Q: What does GGA-PBEsol give for rhombohedral RuNi$_2$Cu in R3m, No. 160?
A: The magnetic moment is 0.12 μB/atom.

In the lab, BP (zinc blende, F-43m) shows a highest zone-centre phonon of 794 cm⁻¹ (300 K, Raman scattering).
Q: What does GGA-PBEsol give for wurtzite BP (remark: without LO-TO splitting)?
A: The top zone-centre optical mode is 807 cm⁻¹.

Task: estimate the GGA-PBEsol result for Ta2Nb4AsP5 in Cm (-1% uniaxial strain along [010]).
Answer: average volume per atom 15.7 Å3/atom

Q: What does LDA give for tetragonal Cs$_2$Sn$_2$Cl$_3$Br$_3$ in P$\bar{4}$m2, No. 115?
A: The formation enthalpy is -1.53 eV/atom.

Q: What does PET-OMat-S (machine-learned potential) give for cubic Ti$_3$SnC$_4$ in P$\bar{4}$3m, No. 215 (remark: without LO-TO splitting)?
A: The top zone-centre optical mode is 660 cm⁻¹.

Q: What does GLLB-SC give for rhombohedral Pb$_2$ZrHfO$_6$ in R3m, No. 160 (+1.6% axial strain along [0001] at fixed cross-section)?
A: The electron band mass is 0.41 m_e.

Task: estimate the r2SCAN+D3(BJ) result for AsI3 in R-3 (+1% uniaxial strain along [1-100]).
Answer: mean transverse normal strain -0.109 %

Q: What does GGA-PBEsol give for In3PSb2 in Imm2 (-1.5% uniaxial strain along [100])?
A: The average volume per atom is 31.1 Å3/atom.

Q: What does LAK give for Sc2YAl3N6 in C2/m?
A: The electron band mass is 0.35 m_e.

Task: estimate the HSE result for rhombohedral CaCdC$_2$O$_6$ in R$\bar{3}$, No. 148.
Answer: calculated band gap E$_g$ 5.63 eV

Q: What does RPBE give for hexagonal Ti$_6$BiSb in P$\bar{6}$m2, No. 187?
A: The average DOS within approximately ±0.2 eV of the Fermi level is 1.570 states/eV per atom.

Task: estimate the GFN1-xTB (tight binding) result for monoclinic GeSi$_{11}$ in Cm, No. 8.
Answer: m$_h$* (harmonic average over directions) 0.366 m_e

Q: What does GGA-PBEsol give for trigonal ScIn$_2$YN$_4$ in P3m1, No. 156 (-1.5% isotropic strain within the (11$\bar{2}$0) plane)?
A: The average volume per atom is 15.3 Å3/atom.

Task: estimate the GGA-PBE result for monoclinic MgSn$_3$O$_4$ in Cm, No. 8 (remark: without LO-TO splitting).
Answer: top zone-centre optical mode 575 cm⁻¹

Task: estimate the PET-OMat-S (machine-learned potential) result for PtFeNi6 in Fm-3m (+1.5% biaxial strain in the (001) plane, other dimensions held).
Answer: energy relative to the unstrained structure 6.687 meV atom⁻¹ and average in-plane normal stress (+ tensile, − compressive) 6.016 GPa

Q: What does PBE+U give for trigonal CuNiCrF$_6$ in P321, No. 150?
A: The formation enthalpy is -2.33 eV/atom.